Computed values

Formula  Symmetry  System  Functional  Average volume per atom [A^3/atom]  experiment
zinc-blende GaAs  F-43m  +1.5% uniaxial strain along [110]  GFN1-xTB (tight binding)  24.3  unstrained GaAs (F-43m): volume 22.59 Å³/atom (diffraction)